Computed values

Pb2SnSTe2 in P3m1, No. 156, at 3 GPa by LDA (remark: without LO-TO splitting) → ω_max(Γ) 192 cm-1
V2MoO8 (vanadium molybdenum oxide) in Cmm2, No. 35 by PBEsol (remark: without LO-TO splitting) → ω_max(Γ) 970 cm-1
PtS (platinum sulfide) in P42/m, No. 84, -4.5% uniaxial deformation along [110], cell otherwise fixed by r2SCAN (remark: without LO-TO splitting) → ω_max(Γ) 470 cm-1
Ba4H4At3I in I4mm, No. 107 by PET-MAD-S 1.6 (machine-learned potential) (remark: without LO-TO splitting) → ω_max(Γ) 842 cm-1
gamma-CsPbI3, +1% biaxial strain parallel to (001), zero out-of-plane strain by MACE-MPA-0 (machine-learned potential) (remark: without LO-TO splitting) → ω_max(Γ) 122 cm-1
Ti4HfC4 (titanium hafnium carbide) in I4/m, No. 87 by r2SCAN (remark: without LO-TO splitting) → ω_max(Γ) 652 cm-1
intermetallic Mo3Ni in Pm-3n, No. 223 by LDA (remark: without LO-TO splitting) → ω_max(Γ) 314 cm-1
chalcopyrite CuInTe2, (110)-plane biaxial strain: -1% by HSE06 (remark: without LO-TO splitting) → ω_max(Γ) 175 cm-1
CdAl2S4 (cadmium aluminum sulfide) in P-42m, No. 111, using the MgAl2S4 cell parameters by PBEsol (remark: without LO-TO splitting) → ω_max(Γ) 476 cm-1 [expt.: CdAl2S4 (I-4): highest zone-centre phonon 447 cm⁻¹ (at room temperature, by Raman scattering, on a single crystal)]
Al4NP2As in P-4m2, No. 115 by PBEsol (remark: without LO-TO splitting) → ω_max(Γ) 503 cm-1
Cs2Na2OIBr in I4mm, No. 107 by MACE-MPA-0 (machine-learned potential) (remark: without LO-TO splitting) → ω_max(Γ) 284 cm-1
NbCr2C2N in Amm2, No. 38 by PET-OMat-S (machine-learned potential) (remark: without LO-TO splitting) → ω_max(Γ) 651 cm-1